First-principles data

We ran r2SCAN-L on C40 VSi₂ and found that its volume is 12.6 Å³ per atom. In the lab, it shows a volume of 12.82 Å³/atom (diffraction). We ran hybrid DFT (HSE06) on NiPtF₆ (R3̄, No. 148) ((101̄0) biaxial strain, ε = -1.5%) and found that its lattice constant c is 13.41 Å, its density is 6.188 g/cm³, its mean distance to the nearest neighbour is 1.939 Å, its shortest distance from Pt to its first shell of neighbours is 1.930 Å, its longest distance from Pt to its first shell of neighbours is 1.932 Å and its strain normal to the (10-10) plane is 1.322 %. In the lab, unstrained NiPtF6 (LiSbF6 type, R-3) shows a density of 6.35 g/cm³ (powder). In the lab, unstrained NiPtF6 (R-3) shows a = 4.93, c = 13.68 Å (diffraction). We ran hybrid DFT (HSE06) on Y₂ZrO₃ (I4/mmm, No. 139) (in the unit cell of Y₂ZrN₃) (remark: doubtful) and found that its density of states within about 0.2 eV of the Fermi level is 0.220 states/eV per atom. We ran DFT-PBEsol on BaSnO₃ (R3̄, No. 148) and found that its volume is 16.0 Å³ per atom. In the lab, BaSnO3 (Pm-3m) shows a volume of 13.87 Å³/atom (diffraction). We ran DFT-PBEsol on InGa₃P₃As (R3m, No. 160) ((0001) biaxial strain, ε = -1%) and found that its calculated smallest direct gap is 0.326 eV. When TaIrPtNi (I4̄m2, No. 119) is calculated with DFT-PBEsol, the calculated band gap is 0.00 eV. We ran DFT (r2SCAN) on cubic Na3Sb (Fm-3m) (+2.25% biaxial strain in the (001) plane) and found that its volume is 26.2 Å³ per atom. As measured, unstrained Na3Sb (P63/mmc) has a volume of 29.48 Å³/atom (diffraction). When AlB₂N₃ (I4̄m2, No. 119) ((110) biaxial strain, ε = +1.5%) is calculated with hybrid DFT (HSE06), the calculated smallest direct gap is 5.032 eV. We ran r2SCAN-L on BaZnGa₃ (I4̄m2, No. 119) and found that its energy of formation is -0.45 eV per atom. When ZrCdGa₂ (P4/mmm, No. 123) is calculated with DFT (r2SCAN), the density is 7.817 g/cm³, the mean distance to the nearest neighbour is 2.929 Å, the lattice constant a is 4.254 Å, the lattice constant c is 4.028 Å and the mean distance from the Cd site to its 12 nearest neighbours is 2.955 Å. We ran HISS on In₂Al₂P₃As (P3m1, No. 156) and found that its calculated smallest direct gap is 2.187 eV. When fluorite-type LaH₂ ((110) biaxial strain, ε = +1%) is calculated with MS-PBEl, the density of states within about 0.2 eV of the Fermi level is 0.309 states/eV per atom, the mean Fermi velocity is 5.264 10⁵ m/s, the energy relative to the unstrained cell is 1.126 meV/atom and the mean in-plane stress, positive in tension is 1.312 GPa. We ran DFT (r2SCAN) on PtTe₅ (P2/m, No. 10) and found that its lattice constant a is 5.211 Å, its lattice constant b is 4.130 Å, its lattice constant c is 8.396 Å, its density is 7.657 g/cm³, its mean distance to the nearest neighbour is 2.776 Å and its mean distance from Pt to its 6 nearest neighbours is 2.727 Å. We ran optPBE-vdW on Zr₂TiS₃H₃Cl₃ (Cm, No. 8) and found that its volume is 16.8 Å³ per atom. We ran hybrid DFT (HSE06) on AgIn₅Se₈ (P4̄2m, No. 111) and found that its calculated band gap is 1.22 eV. Experimentally, AgIn5Se8 (P-42m) has a band gap of 1.1 eV (polycrystal, UV-vis absorption edge). We ran DFT-PBEsol on KLi2P (R3m) and found that its bulk modulus is 24 GPa. When Sn₃S₂Se₄ (P3m1, No. 156) (+1% uniaxial deformation along [0001]) is calculated with HSE06+D3(BJ), the calculated band gap is 1.34 eV. When Hf₄AlC₂Se (P6̄m2, No. 187) is calculated with hybrid DFT (HSE06), the density of states within about 0.2 eV of the Fermi level is 0.144 states/eV per atom. When Cu₃TaSeS₂Te (Cm, No. 8) is calculated with DFT-PBEsol, the volume is 21.7 Å³ per atom. When Au₂Cu₂TiS₄ (I4̄2m, No. 121) is calculated with DFT-PBEsol (remark: doubtful), the mean electronic relative permittivity is 11.36 and the long-wavelength refractive index (mean over directions) is 3.371. We ran DFT-PBEsol on Ga₂Al₂N₃As (Cmm2, No. 35) and found that its energy of formation is -0.57 eV per atom. When orthorhombic Cu₂GeSe₃ (Imm2, No. 44) ((010) biaxial strain, ε = -0.5%) is calculated with DFT-PBEsol, the lowest optical phonon at the zone centre (negative if imaginary) is 50.59 cm⁻¹. We ran PET-OMat-S (machine-learned potential) on NbPt₄ (I4/m, No. 87) and found that its lowest optical phonon at the zone centre (negative if imaginary) is 99.33 cm⁻¹. We ran r2SCANh on La4Y2O9 (P3m1) and found that its calculated band gap is 5.22 eV.